Within DFT-PBE, rhombohedral CdZnO₂ (R3m) (biaxially strained by +0.5% in the (112̄0) plane) is found to have a strain component in the direction normal to (112̄0) of -0.546 %.
tetragonal SrSnO₃ was studied in rigid-ion Morse (force field), where its volume equals 13.4 A^3/atom. Measurements on SrSnO3 (Pnma) find a volume of 13.13 Å³/atom (diffraction).
Within DFT-PBE, tetragonal LiAu₂Sb₂ (I4/mmm) (under 2 GPa pressure) (remark: doubtful) is found to have an average DOS within approximately ±0.2 eV of the Fermi level of 0.389 states/eV per atom.
Within RPBE+D3, rhombohedral MgZnNBr (R3m) is found to have a volume of 15.7 A^3/atom.
Within DFT-PBE, wurtzite MgTe (+1.6% uniaxial deformation along [0001]) is found to have a static k value of 8.1. In experiments on unstrained MgTe (β, wurtzite, P63mc), the static permittivity is 6.1.
monoclinic LuInTa₂O₈ (P2) (biaxially strained by +3% in the (001) plane, cell otherwise fixed) was studied in DFT (LDA), where its E(ε) − E(0) equals 25.39 meV per atom and its mean in-plane stress σ_∥ (positive = tensile) equals 10.78 GPa.
Within PET-OMat-S (machine-learned potential), rhombohedral InBiCr₂O₆ (R3) is found to have a Voigt–Reuss–Hill shear modulus of 62.90 GPa, a Young's modulus E in the Hill approximation of 165.9 GPa, an elastic modulus C11 of 258.9 GPa, an elastic modulus C12 of 134.3 GPa, an elastic modulus C13 of 105.8 GPa and an elastic modulus C33 of 190.1 GPa.
Within PBE+D3(BJ), monoclinic In₂TeSe (Cm) is found to have a volume of 32.4 A^3/atom.
monoclinic Ba₂LaAg₅S₆ (C2/m) (biaxially strained by +1.2% in the (001) plane) was studied in DFT-PBEsol, where its volume equals 23.2 A^3/atom. Measurements on unstrained Ba2LaAg5S6 (C2/m) find a volume of 23.47 Å³/atom (diffraction).
ZrTa2C3 (C2/m) (+1.5% biaxial strain in the (001) plane) was studied in DFT-PBEsol, where its volume equals 11.7 A^3/atom.
monoclinic Zn₅S₃Se₂ (Cm) (+1% uniaxial deformation along [001]) was studied in DFT-r2SCAN, where its calculated minimum direct energy gap equals 2.205 eV.
orthorhombic Pb₂HfTiO₆ (Pmm2) was studied in DFT-PBE, where its calculated minimum direct energy gap equals 2.350 eV.
Within DFT-PBE, cubic Tb₄IrNi₆Ge₆ (Im3̄m) is found to have a volume of 16.3 A^3/atom.
GaAlP2 (R3m) (on the lattice of GaAlAs2) was studied in DFT-PBEsol, where its K_0 equals 46 GPa.
Within RPBE, trigonal PbSi₅Ge₆ (P3m1) (-2% uniaxial deformation along [0001]) is found to have an average DOS within approximately ±0.4 eV of the Fermi level of 0.095 states/eV per atom, an E(ε) − E(0) of 2.584 meV per atom and a uniaxial stress (tension positive) of -1.854 GPa.
Within MACE-MPA-0 (machine-learned potential), monoclinic Hf₄Zr₂CN₅ (Cm) is found to have a formation energy per atom of -1.70 eV/atom.
monoclinic ScAlB₂N₄ (Pm) was studied in PBE0, where its calculated minimum direct energy gap equals 4.111 eV.
Within DFT-PBEsol, tetragonal Li₄SrSe₂I₂ (P4/mmm) is found to have a θ_D from the mean sound velocity of 192.0 K.
Within DFT-PBEsol, trigonal Ga₂BAl₃N₆ (P31m) (biaxially strained by -2% in the (0001) plane) is found to have an electron band mass of 0.31 m₀.
Within DFT-PBE, rhombohedral CdZn₂Ga₂O₆ (R3m) is found to have a formation energy per atom of -1.46 eV/atom.
Within DFT-PBEsol, MnP-type NiSi (Pnma) is found to have a maximum first-shell bond length around silicon of 2.666 Å.
trigonal InGaAs₂ (P3m1) was studied in MACE-MPA-0 (machine-learned potential), where its volume equals 26.8 A^3/atom.
Within DFT-PBEsol, zircon-type ScPO4 (I41/amd) (+0.75% uniaxial strain along [110]) is found to have an E(ε) − E(0) of 0.093 meV per atom and a uniaxial stress (tension positive) of 0.846 GPa.
Within DFT-PBEsol, NaCl-type CsF (biaxially strained by +3% in the (001) plane) is found to have a static k value of 13.0. Measurements on unstrained CsF (Fm-3m) find a static permittivity of 7.27 (4.2 K).